Simulation summary

crystal	symmetry	system	theory	remark	result	lab value
CsScCdBr₆	No. 149	-	r²SCAN	-	volume 39.2 Å³ per atom	-
ScZrCuZn	No. 99	on the lattice of ScZrAuZn	r²SCAN	-	density of states within about 0.2 eV of the Fermi level 1.148 states/eV per atom; mean Fermi velocity 2.033 10⁵ m/s; Drude plasma energy (mean over directions) 3.149 eV; Drude plasma energy (in the basal plane) 2.986 eV; Drude plasma energy (along c) 3.452 eV; resistivity times mean free path, ρλ (mean over directions) 13.25 10⁻¹⁶ Ω m²	-
Sr₂Sc	No. 139	-	LDA	-	longitudinal speed of sound in a polycrystal 3.545 km/s; transverse speed of sound in a polycrystal 1.997 km/s; elastic Debye temperature 200.4 K	-
NbFeSb half-Heusler	-	-2% biaxial strain in the (001) plane	HSE	-	calculated smallest direct gap 2.076 eV	-
NaRhF₆	No. 148	-2.4% biaxial strain in the (0001) plane, other dimensions held	MS0	-	density of states within about 0.2 eV of the Fermi level 0.611 states/eV per atom; spin polarisation near the Fermi level -100 %; largest spin moment on one atom 1.196 μB	-
BS	No. 42	-	HSE06+D3	-	calculated smallest direct gap 4.280 eV	-
ordered In₁.₅Al₀.₅S₃	No. 8	+2.4% shear strain between [100] and [010]	r²SCAN+D3(BJ)	doubtful: the cells may differ in a second way, such as a distortion that only some of them made, so their differences needn't come from the stated change	calculated band gap 1.05 eV	-
4H-SnS2	P63mc	+5.4% shear strain between [0001] and [1-100]	PBEsol+D3	-	calculated band gap 0.89 eV	unstrained SnS2 (4-layer polytype, P63mc): band gap = 2.22 eV (optical absorption)
Ta₂NbMo₃C₃	No. 156	-	HSE	-	density of states within about 0.2 eV of the Fermi level 0.291 states/eV per atom	-
Cu₂GeTe₃	No. 44	-1.5% uniaxial strain along [001]	GGA-PBEsol	-	volume 26.1 Å³ per atom	-
polar orthorhombic ZrO₂	-	+3.6% shear strain between [001] and [010]	GGA-PBEsol	-	lowest optical phonon at the zone centre (negative if imaginary) 119.0 cm⁻¹; mean electronic relative permittivity 5.526; long-wavelength refractive index (mean over directions) 2.351	unstrained ZrO2 (phase not stated): electronic permittivity = 4.8 (refractive index squared), refractive index = 2.19
Ca₂AgCuS₄	No. 12	-	r²SCAN0+SOC	-	volume 21.0 Å³ per atom	-
FePtNi₂	No. 123	-	SCAN	doubtful: it includes the strain energy of another functional's geometry	energy of formation -0.32 eV per atom	-
InGa₆P₇	No. 44	+0.8% biaxial strain in the (001) plane	GGA-PBEsol	-	calculated band gap 1.32 eV	-
RaMgPH	No. 156	-1% biaxial strain in the (0001) plane	rVV10+SOC	-	volume 22.8 Å³ per atom	-
AgCu₂SbTe₄	No. 121	-	optB86b-vdW	-	calculated band gap 0.00 eV	-
Cu4Zn2SiGeS8	Pm	-	HSE	-	calculated smallest direct gap 2.134 eV	-
PdNiCl₆	No. 148	-	r²SCAN	not the ground state	lowest optical phonon at the zone centre (negative if imaginary) 102.5 cm⁻¹	-
Na₂BeS₂	No. 72	-	PET-OMAD-S (machine-learned potential)	-	energy of formation -1.12 eV per atom	-
HfTe	P63mc	-	LDA	-	energy of formation -0.23 eV per atom	-
CdHg3STe3	Amm2	-	r²SCAN+D4	-	volume 32.5 Å³ per atom	-
BaSrAsI	No. 160	+1.6% biaxial strain in the (11-20) plane, other dimensions held	r²SCAN	-	calculated smallest direct gap 1.754 eV	-
LuOs2Si2	I4/mmm	-	HSE	-	calculated band gap 0.00 eV	-
Hf₆NiAl₂	No. 189	-	r²SCAN	-	density 11.22 g/cm³; mean distance to the nearest neighbour 2.763 Å; lattice constant a 7.810 Å; lattice constant c 3.316 Å; mean distance from the Al site to its 9 nearest neighbours 2.925 Å	-
TaSe₂	No. 166	-	HSE06+D3(BJ)	-	volume 20.7 Å³ per atom	TaSe2 (P63/mmc): volume = 21.58 Å³/atom (diffraction)
zinc-blende BeSe	F-43m	+3.38% shear strain between [001] and [110]	GLLB-SC	-	calculated smallest direct gap 5.668 eV	unstrained BeSe (zincblende, F-43m): smallest direct gap = 5.5 eV (direct gap at zone centre)
Sc3InO6	R-3	-	GGA-PBEsol	-	energy of formation -3.09 eV per atom	-
TaMo5Ir2	P-4m2	-	GGA-PBEsol	-	volume 15.3 Å³ per atom	-
ZrMoSe₄	No. 12	-	rVV10	-	lowest optical phonon at the zone centre (negative if imaginary) 77.89 cm⁻¹	-
CuInTe2	I-42d	-1.5% biaxial strain in the (110) plane	PET-OMAD-S (machine-learned potential)	without LO-TO splitting	top optical phonon 189 cm⁻¹	-
TiZn	No. 123	-	optB88-vdW	-	volume 15.4 Å³ per atom	-
KLi2F3	Immm	+1.6% biaxial strain in the (010) plane	r²SCAN	without LO-TO splitting	top optical phonon 464 cm⁻¹	-